First-principles data

Sc4GaN5 (R-3m) by DFT (r2SCAN) => volume 11.1 Å^3/atom
delta-tungsten mononitride, +2.4% [1-100] uniaxial strain by PET-MAD-S 1.6 (machine-learned potential) => volume 10.2 Å^3/atom [experimental value: unstrained WN (P-6m2): volume = 10.23 Å³/atom (diffraction)]
Li4Na2HgPb (P4/mmm), +0.8% biaxial strain parallel to (001) by PET-OMAD-S (machine-learned potential) => volume 20.6 Å^3/atom
C15 CaPd2 (Fd-3m) by DFT (r2SCAN) => volume 18.9 Å^3/atom
trigonal Te (P3121) by DFT (LDA) => volume 32.1 Å^3/atom [experimental value: volume = 33.99 Å³/atom (diffraction)]
VPd3Ni2SiGe2 (Pm), -1.2% biaxial strain parallel to (001) by SevenNet-0 (machine-learned potential) (remark: doubtful: it relaxed to a cell whose proportions differ from the given one's by over 8%) => volume 13.7 Å^3/atom
AuTlTe2 (I-4m2) by PBEsol+D4 => volume 27.6 Å^3/atom
PtAl (R-3m) by MACE-MPA-0 (machine-learned potential) => volume 15.0 Å^3/atom
Bi2S3 (bismuth sulfide) (R-3m) by MACE-MPA-0+D3(BJ) (machine-learned potential) => volume 25.8 Å^3/atom [experimental value: Bi2S3 (Pnma): volume = 25.11 Å³/atom (diffraction)]
ThCr2Si2-type LaPd2As2, +4.5% biaxial strain parallel to (001) by DFT (r2SCAN) => volume 20.3 Å^3/atom
CdZnGa4O8 (C2/m) by GFN1-xTB (tight binding) => volume 11.5 Å^3/atom
RePt3SSe7 (P3m1) by rev-vdW-DF2 => volume 20.6 Å^3/atom
fcc ruthenium by DFT-PBE => volume 14.0 Å^3/atom [experimental value: Ru (P63/mmc): volume = 13.57 Å³/atom (diffraction)]
TiZr2O6 (Immm) by DFT-PBE => volume 10.6 Å^3/atom
KLiTe2 (P6_3/mmc) by DFT-PBE => volume 35.8 Å^3/atom
Fe5CoPtCu (P4/mmm) by SevenNet-0 (machine-learned potential) => volume 12.4 Å^3/atom
CdSnP2 (cadmium tin phosphide) (P3m1), +1% [11-20] uniaxial strain by PET-MAD-S 1.6 (machine-learned potential) => volume 25.9 Å^3/atom
WMo2S6 (Cm), +1.5% [010] uniaxial strain by optB88-vdW => volume 18.6 Å^3/atom
ZnCdHfGeO6 (R3) by PET-OMat-S (machine-learned potential) => volume 11.4 Å^3/atom
W2PtNi (Pmmm), +1.5% biaxial strain parallel to (001) by DFT (r2SCAN) => volume 14.6 Å^3/atom
t-selenium by revPBE+D3(BJ) => volume 23.3 Å^3/atom [experimental value: volume = 27.26 Å³/atom (diffraction)]
LiAl5S8 (F-43m) by PET-OMat-S+D3(BJ) (machine-learned potential) => volume 17.5 Å^3/atom
Zn4SeS3 (P-43m), at 15 GPa by PBE+U => volume 18.0 Å^3/atom
3R-copper indium oxide by DFT-PBE => volume 14.4 Å^3/atom [experimental value: volume = 13.60 Å³/atom (diffraction)]
TiSi (titanium monosilicide) (Cmmm) by DFT-PBE => volume 14.6 Å^3/atom
Cu3Zn2S5 (I4/mmm) by DFT (LDA) => volume 14.4 Å^3/atom
Sn3GeSi2N8 (Pm), +1.5% biaxial strain parallel to (001) by SevenNet-0 (machine-learned potential) => volume 14.3 Å^3/atom
Sn3Ge3Si2 (P3m1), under 6 GPa pressure by DFT-PBEsol => volume 23.9 Å^3/atom
Ca3Mg (Fm-3m) by DFT-PBE => volume 35.9 Å^3/atom
Ag2CuO3 (C2/c), +4.5% [100] uniaxial strain by DFT-PBEsol => volume 12.9 Å^3/atom
Ba2ZrSnO6 (P4/mmm) by DFT-PBEsol => volume 14.4 Å^3/atom
rock-salt iron(II) oxide, -1% biaxial strain parallel to (001) by SevenNet-0 (machine-learned potential) => volume 10.6 Å^3/atom [experimental value: unstrained FeO (Fm-3m): volume = 10.12 Å³/atom (298 K, diffraction)]